First-principles data

Task: estimate the PET-OMAD-S+D3(BJ) (machine-learned potential) result for HfSSe (P3m1) (+2% biaxial strain in the (0001) plane, other dimensions held) (remark: without LO-TO splitting).
Answer: highest zone-center phonon 310 cm⁻¹

Task: estimate the PET-OMat-S (machine-learned potential) result for Mo4Ru (I4/m).
Answer: volume 15.4 Å³ per atom

Task: estimate the PBEsol result for TlBr2I (P63/mmc).
Answer: mean electronic relative permittivity 3.985 and long-wavelength refractive index (mean over directions) 1.996

Task: estimate the r2SCAN result for rock-salt ZnO (Fm-3m) (-0.75% biaxial strain in the (110) plane).
Answer: energy relative to the unstrained cell 1.032 meV/atom and mean in-plane stress, positive in tension -2.309 GPa

Q: What does PBEsol give for CsLaO2 (P63/mmc)?
A: The lowest optical phonon at the zone centre (negative if imaginary) is 32.95 cm⁻¹.

Experimentally, Sr2TiO4 (I4/mmm) has a band gap of 3.52 eV (powder, 295 K, diffuse reflectance).
Task: estimate the LDA result for layered perovskite Sr2TiO4.
Answer: calculated band gap 1.92 eV

Q: What does BEEF-vdW give for NbAgCo2Ni2 (Imm2)?
A: The volume is 13.0 Å³ per atom.

Q: What does MS2 give for BaTiAs2 (P63/mmc) (+2.4% biaxial strain in the (0001) plane)?
A: The density of states within about 0.2 eV of the Fermi level is 0.258 states/eV per atom.

Task: estimate the HISS result for Sr2AuAg (P4/mmm).
Answer: volume 30.1 Å³ per atom

Task: estimate the LDA result for Heusler HfNi2Ga (on the lattice of TiNi2Ga).
Answer: magnetic moment 0.00 μB per atom

Task: estimate the PBEsol+SOC result for Sc3Cu2Zn (P4/mmm).
Answer: density of states within about 0.2 eV of the Fermi level 0.759 states/eV per atom

Experimentally, BiFeO3 (R3c) has a volume of 12.36 Å³/atom (296 K, diffraction).
Task: estimate the TM result for BiFeO3 (Pm) (remark: not the ground state).
Answer: volume 13.4 Å³ per atom

Q: What does r2SCAN+D3(BJ) give for AsSeI (P21/m)?
A: The calculated band gap is 1.33 eV.

Q: What does PBEsol give for Ta2Zr3VN6 (P-6m2)?
A: The density of states within about 0.4 eV of the Fermi level is 0.404 states/eV per atom, the shear modulus (Hill average) is 146.1 GPa, the Young's modulus (Hill average) is 376.9 GPa, the elastic constant C11 is 532.9 GPa, the elastic constant C12 is 163.4 GPa and the elastic constant C13 is 181.6 GPa.

Task: estimate the Stillinger-Weber (force field) result for ordered Cd0.25Hg0.75Te (I-42m).
Answer: highest zone-centre vibration of the computed cell 187.0 cm⁻¹

Task: estimate the HLE17 result for Cu2WBr6 (R-3) (remark: doubtful: a missing or small moment may come from starting with too little spin, or none).
Answer: magnetic moment 0.00 μB per atom

In experiments on unstrained CaO (Fm-3m), the volume is 13.97 Å³/atom (293 K, diffraction).
Task: estimate the r2SCAN+D3(BJ) result for rock-salt CaO (Fm-3m) (-0.8% uniaxial strain along [110]).
Answer: volume 13.5 Å³ per atom

Task: estimate the PBEsol result for ordered Zn0.25Mg0.75Se0.25Te0.75 (Pmm2).
Answer: lowest optical phonon at the zone centre (negative if imaginary) 40.26 cm⁻¹, mean electronic relative permittivity 6.182 and long-wavelength refractive index (mean over directions) 2.486

Task: estimate the HSE06 result for Ge3Si6C (Cm) (-1.5% uniaxial strain along [001]).
Answer: calculated smallest direct gap 0.931 eV, energy relative to the unstrained cell 2.817 meV/atom and uniaxial stress, positive in tension -3.214 GPa

Experimentally, As2O3 (P21/c) at ambient pressure has a volume of 15.30 Å³/atom (diffraction).
Task: estimate the PBEsol result for As2O3 (P31c) (at 10 GPa).
Answer: volume 11.3 Å³ per atom

Q: What does r2SCAN give for Li2TlAlSe4 (I-4)?
A: The formation energy is -1.01 eV per atom.

In experiments on Ge (Fd-3m), the highest zone-centre phonon is 301 cm⁻¹ (Raman spectroscopy).
Task: estimate the PBEsol result for Ge (C2/m) (remark: without LO-TO splitting).
Answer: highest zone-center phonon 301 cm⁻¹

As measured, VN (NaCl type, Fm-3m) has a band gap of 0 eV (a metal, no gap).
Task: estimate the SCAN0 result for VN (I41md) (remark: doubtful).
Answer: calculated band gap 1.03 eV

Task: estimate the HSE06 result for TaNbCu3Al3 (P4mm) (-3% biaxial strain in the (001) plane) (remark: without LO-TO splitting).
Answer: highest zone-center phonon 388 cm⁻¹

Task: estimate the HSE06 result for Ag4Ta2AsPO12 (P1) (remark: doubtful: it includes the strain energy of another functional's geometry).
Answer: energy of mixing from Ag2TaAsO6 and Ag2TaPO6 in the P-1 structure 2.947 meV/atom

Q: What does r2SCAN give for Ti3Ru (Immm)?
A: The density of states within about 0.2 eV of the Fermi level is 1.006 states/eV per atom, the mean Fermi velocity is 2.735 10⁵ m/s, the Drude plasma energy (mean over directions) is 4.028 eV and the resistivity times mean free path, ρλ (mean over directions) is 9.930 10⁻¹⁶ Ω m².

Q: What does GFN1-xTB (tight binding) give for ordered Si0.125Ge0.875 (P-4m2) (remark: without LO-TO splitting)?
A: The highest zone-center phonon is 311 cm⁻¹.

Q: What does r2SCAN give for TlMgBiBr6 (P312)?
A: The volume is 35.8 Å³ per atom.

Task: estimate the r2SCAN result for Pb2CdSn2S5 (R-3m) (-0.75% biaxial strain in the (0001) plane).
Answer: lowest optical phonon at the zone centre (negative if imaginary) 29.16 cm⁻¹

Q: What does optPBE-vdW give for ordered InP0.2Sb0.8 (I-4)?
A: The formation energy is -0.12 eV per atom.

Task: estimate the MACE-MPA-0 (machine-learned potential) result for BaZnS2O8 (R-3).
Answer: elastic constant C44 27.56 GPa, Poisson's ratio (Hill average) 0.266, longitudinal speed of sound in a polycrystal 4.766 km/s, transverse speed of sound in a polycrystal 2.692 km/s and elastic Debye temperature 375.8 K

Q: What does r2SCAN-L give for ZrPdAuAl (Imm2)?
A: The density of states within about 0.4 eV of the Fermi level is 0.456 states/eV per atom.